Calculated properties

Crystal & Symmetry & Case & Method & Atomic volume [Å^3/atom] & measured \\
\hline
Pb2MgSe3 & Immm & +2% biaxial strain in the (001) plane & MACE-MPA-0 (machine-learned potential) & 28 & - \\
Y4SeS2 & R-3m, no. 166 & - & LDA & 22 & - \\
V7Ni & I4/mmm, no. 139 & - & MACE-MPA-0 (machine-learned potential) & 13 & - \\
Ga4Si2TeSe & I-4 & - & r2SCAN & 24 & - \\
K2ScTlCl6 & R3 & R3 order with 80% unlike pairs & PET-OMat-S (machine-learned potential) & 33 & - \\
Pb5Sn3 & P4/mmm, no. 123 & - & HSE06 & 30 & - \\
Mg2SnTe4 & I-42m, no. 121 & - & r2SCAN & 37 & - \\
Ga8Te5Se3 & Pm & Pm order with 36% unlike pairs & rev-vdW-DF2 & 29 & - \\
Fr3YLu2S6 & C2/m, no. 12 & under 1 GPa & HSE06 & 28 & - \\
Rh2O3(II)-type iron(III) oxide & Pbcn, no. 60 & - & SevenNet-0 (machine-learned potential) & 10 & Fe2O3 (R-3c): volume 10.04 Å³/atom (diffraction) \\
MnCu4S5 & I-4, no. 82 & (001) biaxial strain, ε = -1% & PBEsol & 17 & - \\
RuPt8 & I4/mmm & - & MACE-MPA-0 (machine-learned potential) & 15 & - \\
UNi4Al & F-43m, no. 216 & - & HISS & 13 & - \\
MoRu3Ni2 & Amm2, no. 38 & -2% [100] uniaxial strain & r2SCAN+rVV10 & 13 & - \\
SnPSe & Immm, no. 71 & - & PBEsol & 24 & - \\
GeNiSi & Pnma, no. 62 & - & PET-OMat-S (machine-learned potential) & 14 & - \\